Computed values

We ran HSEsol on CoAl2O4 in Fd-3m (remark: doubtful) and found that its calculated largest spacing between adjacent energy levels near the Fermi level is 4.871 eV. In the lab, CoAl2O4 (Fd-3m) shows a band gap of 3.9 eV (powder, nanostructure, diffuse reflectance). When As substituting for N in wurtzite AlN in P63mc (1 in 18) is calculated with PBE+D3, the calculated largest spacing between adjacent energy levels near the Fermi level is 2.867 eV and the calculated energy separation between the highest filled and lowest empty states is 2.867 eV. In experiments on undoped AlN (2H, P63mc), the band gap is 6.2 eV (direct). When neutral Vac_Ge (site 2 of 2) in GeSi2 in #156 (24 atoms per supercell) is calculated with GFN1-xTB (tight binding), the calculated largest spacing between adjacent energy levels near the Fermi level is 0.220 eV and the calculated energy separation between the highest filled and lowest empty states is 0.000 eV. When P_Te (6-fold site) in a sheet of dibismuth tritelluride (1 out of 21) is calculated with WC, the calculated largest spacing between adjacent energy levels near the Fermi level is 0.810 eV and the calculated energy separation between the highest filled and lowest empty states is 0.000 eV. When neutral Vac_P (site 2 of 2) in Al6P5N in #157 (36 atoms per supercell) is calculated with PBEsol (remark: doubtful), the calculated largest spacing between adjacent energy levels near the Fermi level is 0.692 eV. We ran r2SCAN on a neutral Si vacancy (site 3 of 3) in Ge3Si3N8 in Pm (28-atom cell) and found that its calculated largest spacing between adjacent energy levels near the Fermi level is 1.843 eV and its calculated energy separation between the highest filled and lowest empty states is 0.274 eV. We ran PBEsol on a neutral Nb vacancy in YNbO4 in P21 (24-atom cell) (remark: doubtful) and found that its calculated largest spacing between adjacent energy levels near the Fermi level is 1.889 eV. When undoped YNbO4 (monoclinic fergusonite, C2/c) is measured, the band gap is 4.55 eV (powder, UV-vis diffuse reflectance). We ran HSE06@PBE on MgCd3O4 in Amm2 and found that its calculated largest spacing between adjacent energy levels near the Fermi level is 1.628 eV and its calculated energy separation between the highest filled and lowest empty states is 1.628 eV.